According to evGW0 from r2SCAN, olivine-type Mg₂GeS₄ has a least direct gap by evGW0 of 4.56 eV.
According to evGW0 from r2SCAN, Zn₄Ti₅GeO₁₆ in No. 8 has a least direct gap by evGW0 of 4.74 eV.
At the evGW0 from r2SCAN level, Mg₂Pb₂As₃P in No. 5 shows a least direct gap by evGW0 of 0.68 eV.
According to evGW0 from r2SCAN, SrMg₂N₂ in No. 164 has a least direct gap by evGW0 of 3.47 eV.
At the evGW0 from r2SCAN level, ZnSc2Se4 in Fd-3m shows a least direct gap by evGW0 of 1.74 eV. Experimentally, ZnSc2Se4 (Fd-3m) has a band gap of 1.33 eV (powder, band-to-band photoluminescence peak).
According to evGW0 from r2SCAN, Ba₂HgO₃ in No. 166 has a least direct gap by evGW0 of 4.46 eV.
At the evGW0 from r2SCAN level, Li₂SiS₃ in No. 36 shows a least direct gap by evGW0 of 5.63 eV.
At the evGW0 from r2SCAN level, MgNb2O6 in Pbcn shows a least direct gap by evGW0 of 5.86 eV. Experiment gives it an optical gap of 4.2 eV (single crystal, 15 K, optical absorption edge).